Simulation summary

With r²SCAN+rVV10, we obtain for SrPtO3 (Pnma, No. 62) an E_f of -1.75 eV atom⁻¹. Calculations on Ti13Si4B22 (Pmmm, No. 47) with PBEsol yield a magnetic moment of 0.00 μB per atom. With PBEsol, we obtain for TlPdO2 (Imma, No. 74) a density of 10.04 g/cm3, a formation energy ΔEcp relative to the most competing phases of 32 meV/atom and a density of states at the Fermi energy of 0.28 per eV per atom. With r2SCAN, we obtain for CdGaON (P-3m1, No. 164) a theoretical energy gap of 0.38 eV. Calculations on Ca8Ni15AlO24(O2)8 (Pm, No. 6) with r²SCAN+U yield a bulk modulus B0 of 100 GPa. With PBEsol, we obtain for Lu7ScHf6N14 (R-3, No. 148) a magnetic moment of 0.00 μB per atom. Calculations on NaCa12Sn4SbTe18 (Cm, No. 8) with r2SCAN yield a density of 4.81 g/cm3, a formation energy ΔEcp relative to the most competing phases of 18 meV/atom and an atomization energy per atom of 3.68 eV atom⁻¹. Calculations on the (110) surface plane of KBaScWO6 (P4/nmm, No. 129) with r2SCAN yield an E_surf of 1.13 J m-2. Calculations on Co4Be3Ge (Im-3m, No. 229) with r2SCAN yield a theoretical energy gap of 0.00 eV. Calculations on Cs4NaSnWO3F9 (Pm, No. 6) with r2SCAN yield a bulk modulus B0 of 27 GPa. Calculations on TlNdSe2 (R-3m, No. 166) with HSE06+D3 (remark: 4f moments left out) yield a magnetic moment of 0.00 μB per atom. With r2SCAN, we obtain for antiperovskite Co3ZnN a maximum on-site magnetic moment of 1.18 μ_B, a μ0M of 0.81 T, a spin polarization ratio at the Fermi energy (absolute value) of 35 % and a magnetic energy difference ΔE = E_other − EFM (lowest-energy other order) of 42 meV per magnetic atom. With r2SCAN, we obtain for Ni2PtIrO8 (Cmmm, No. 65) a volume per atom of 10.2 Å^3/atom. With r2SCAN, we obtain for the (104) surface of AcPd2As2 (I4/mmm) an E_surf of 0.77 J m-2. Calculations on Pt15TcS16 (C2/m) with r2SCAN yield a bulk modulus B0 of 154 GPa. Calculations on the (12-31) surface plane of V3Se4 (P63/m, No. 176) with PBEsol yield an E_surf of 0.75 J m-2. With HSE06, we obtain for Na4Ga3Ge3O12(OH) (R3c) a theoretical smallest direct band-gap energy Eg,dir of 4.89 eV and a theoretical band gap including spin-orbit coupling of 4.88 eV. Calculations on BaLuGaSe4 (Pnma) with an estimate of Ce³⁺'s light (r²SCAN+U ΔSCF and a learned potential's force constants, scaled to measurement) yield an estimated Eem (Ce³⁺, 5d→4f) of 2.42 eV. Calculations on the (010) surface of MgGe3O7 (P-1) (another cut) with r2SCAN yield an E_surf of 1.00 J m-2. Calculations on Ba2Cu (P63/mmc, No. 194) with r²SCAN+rVV10 yield a magnetic moment of 0.16 μB per atom. With the Wannier-Mott model (on r²SCAN's masses and permittivity), we obtain for zincblende BP (remark: by the Wannier-Mott model) a theoretical binding energy of the exciton associated with the optical gap of 0.03 eV. With r2SCAN, we obtain for BiHf7Zr8O32 (Cmm2, No. 35) a magnetic moment of 0.00 μB per atom. With a hybrid's calculation of manganese's light (HSE06 ΔSCF on r²SCAN+U's structure, scaled to measurement), we obtain for SrAgAsO4 (Cmcm, No. 63) an emission energy Eem of Mn²⁺ of 2.27 eV. With r²SCANh, we obtain for Zn26CrO27 (Fm-3m, No. 225) (remark: the magnetic order is undecided) a maximum on-site magnetic moment of 2.51 μ_B and a μ0M of 0.07 T. Calculations on Ni4B3 (Pnma, No. 62) with PBEsol yield a bulk modulus B0 of 283 GPa. Calculations on AuAl (Pnma) with r2SCAN yield a volume per atom of 17.3 Å^3/atom. Calculations on the (001) surface plane of AgMnTeO6 (C2, No. 5) (on: cation) with r²SCAN+U yield an energy change upon H2O adsorption on a metal or metalloid ion of -0.91 eV, an energy change upon NH3 adsorption on a metal or metalloid ion of -1.22 eV and an E_ads(H2O) − E_ads(NH3) on a metal or metalloid ion of 0.31 eV. With r²SCAN+U+rVV10, we obtain for MgV2F12 (P21, No. 4) a rigidity modulus of 15 GPa and a modulus of elasticity in tension of 36 GPa. Calculations on BeCdSn2P4 (I-4, No. 82) with HSE06 yield a theoretical smallest direct band-gap energy Eg,dir of 1.59 eV and a theoretical band gap including spin-orbit coupling of 1.55 eV. With band alignment in G0W0 (on r²SCAN's bands), we obtain for the (010) surface of Al4O2(BO4)(BO3) (Cmc21) a G0W0 ionization potential of the most stable surface of 10.38 eV and a one-shot GW electron affinity at the most stable facet of 1.68 eV. Calculations on Ba4SrO5 (I4/m) with an optimally tuned hybrid with spin-orbit coupling yield a theoretical energy gap of 4.18 eV. Calculations on the (21-30) surface of MgZn3O4 (P63mc) with r2SCAN yield an E_surf of 1.24 J m-2.